Computed values

With PBEsol, we obtain for Ti2NbCo3 (space group Amm2) (at 2.5 GPa) a magnetic moment of 0.4 Bohr magnetons per atom. Calculations on CsMnO₂ (space group Fd3̄m, #227) with HLE17 yield a magnetic moment of 1.0 Bohr magnetons per atom. Calculations on CrMoC2 (space group P-6m2) with HSE06 yield an average volume per atom of 9 Å³ per atom. With GLLB-SC, we obtain for NaBr (space group P6₃/mmc, #194) (at 3 GPa) an electron band mass of 0.42 m_e. With PET-MAD-S 1.6 (machine-learned potential), we obtain for Au₄Sn₂BiSb (space group P2, #3) a transverse sound velocity vt of the polycrystalline aggregate of 1.020 km/s and an elastic Debye temperature θD of 120.0 K. With WC, we obtain for CaPbSn2O6 (space group Pmm2) (remark: doubtful: it includes the strain energy of another functional's geometry) a ΔE relative to P4/mmm of -23.46 meV atom⁻¹. Calculations on TiNb₃W₃Al (space group R3, #146) (+0.75% uniaxial strain along [11-20]) with r2SCAN yield a density of electronic states g(E) within roughly 0.2 eV on either side of the Fermi level of 0.554 states/eV per atom, an elastic strain energy of 0.773 meV atom⁻¹ and a uniaxial stress σ (positive in tension) of 1.929 GPa. Calculations on Tl2TaSCl5 (space group I4mm) with r2SCAN yield an average volume per atom of 27 Å³ per atom. Calculations on Li2SnS2Se (space group Cmc21) with BEEF-vdW yield a harmonic mean of the directional hole effective masses of 0.776 m_e. Calculations on NbCo₂Fe (space group P4/mmm, #123) with rVV10 (remark: not the ground state) yield a lowest optical phonon frequency at Γ (imaginary shown as negative) of 154.0 1/cm. With PBEsol+SOC, we obtain for EuCo₂Sb₂ (space group I4/mmm, #139) a magnetic moment of 1.7 Bohr magnetons per atom. With PBEsol, we obtain for CaCu₂SiSe₃Te (space group Cm, #8) (Cm order with 44% unlike pairs) an electron band mass of 0.16 m_e. With PBEsol, we obtain for monoclinic Ba₂BiTaO₆ (-3% uniaxial strain along [010]) a calculated smallest valence-to-conduction band gap at the same k-point of 2.218 eV. Experiment gives Ba2BiTaO6 (R-3) a band gap of 3.2 eV (film, 40 nm, optical absorption). Calculations on Nb3Co3Ge2Si (space group P-62m) with PBEsol yield a ΔEf of -0.5 eV per atom. With SOGGA, we obtain for TiMoAs2 (space group Pmc21) (+1% uniaxial strain along [001]) an average volume per atom of 16 Å³ per atom. Calculations on VFe₈ (space group I4/mmm, #139) (+0.75% biaxial strain in the (001) plane) with PBEsol (remark: doubtful) yield a lattice strain Δd/d0 of the (001) planes of -0.755 %. Calculations on MnGeSe₄ (space group C2/m, #12) with PBEsol yield a magnetic moment of 0.5 Bohr magnetons per atom. Calculations on FeBi₂O₆ (space group Pnnm, #58) with SCAN+rVV10 yield a magnetic moment of 0.2 Bohr magnetons per atom. With MS2, we obtain for Ti₂InN (space group R3m, #160) (remark: doubtful: it includes the strain energy of another functional's geometry) a ΔEf of -1.1 eV per atom. Calculations on CoCu (space group Pm3̄m, #221) with r2SCAN yield an average volume per atom of 11 Å³ per atom. Calculations on antiperovskite Sc₃InN (+0.5% uniaxial strain along [001]) with MACE-MPA-0 (machine-learned potential) yield an average volume per atom of 18 Å³ per atom. When unstrained Sc3InN (Pm-3m) is measured, the volume is 17.60 Å³/atom (diffraction). With HISS, we obtain for CdPt₅Pd₂ (space group I4/mmm, #139) (+1.8% shear strain between [001] and [100]) a calculated band gap Eg of 0.0 eV. With HSE06, we obtain for W3S2 (space group I4/mmm) a calculated band gap Eg of 0.0 eV. With PBEsol, we obtain for Ir₃Co₂ (space group Cmmm, #65) a volumetric mass density of 18.18 g/cm³, a mean NN distance of 2.451 Å, a unit-cell edge length a of 3.895 Å, a b of 12.34 Å, a unit-cell parameter c of 2.640 Å and an average distance from the Ir site to the atoms in its nearest-neighbour shell of 2.669 Å. With LDA, we obtain for RhPdNi₂Ge₂ (space group P4mm, #99) a density of electronic states g(E) within roughly 0.2 eV on either side of the Fermi level of 0.398 states/eV per atom. With HSE06, we obtain for CaCu₂O₃ (space group Pmmn, #59) (-1.5% uniaxial strain along [100]) a density of electronic states g(E) within roughly 0.4 eV on either side of the Fermi level of 0.199 states/eV per atom, an elastic strain energy of 1.502 meV atom⁻¹ and a uniaxial stress σ (positive in tension) of -2.499 GPa. With DD-r2SCANH, we obtain for CsHg2GaTe4 (space group I222) (on the lattice of CsHg2InTe4) a calculated smallest valence-to-conduction band gap at the same k-point of 2.310 eV. Calculations on NaBaCdSb (space group P-43m) with PBEsol yield a G_Hill of 6.76 GPa, a Young's modulus (Voigt–Reuss–Hill average) of 18.55 GPa, a maximum zone-centre phonon frequency ω_max of the modelled cell of 140.8 1/cm, a ΔE vs. F4̄3m order of 94.10 meV atom⁻¹, a Poisson's ratio (Voigt–Reuss–Hill average) of 0.372 and a polycrystalline longitudinal sound velocity of 2.533 km/s. Calculations on UAsSe (space group I4/mmm) with PBEsol yield a ΔEf of -0.9 eV per atom. With HSEsol, we obtain for NbMn₂Te₆ (space group C2/m, #12) (+0.8% biaxial strain in the (010) plane) a calculated band gap Eg of 0.0 eV. With PET-MAD-S 1.6+D3(BJ) (machine-learned potential), we obtain for Ba₄SbTe₂F (space group I4/mmm, #139) a B0 of 28 GPa. Calculations on InGa₃Al₃As₇ (space group R3m, #160) with PBEsol yield a G_Hill of 38.36 GPa, a Young's modulus (Voigt–Reuss–Hill average) of 96.83 GPa, a C11 of 125.4 GPa, a C12 of 41.80 GPa and a C13 of 35.01 GPa.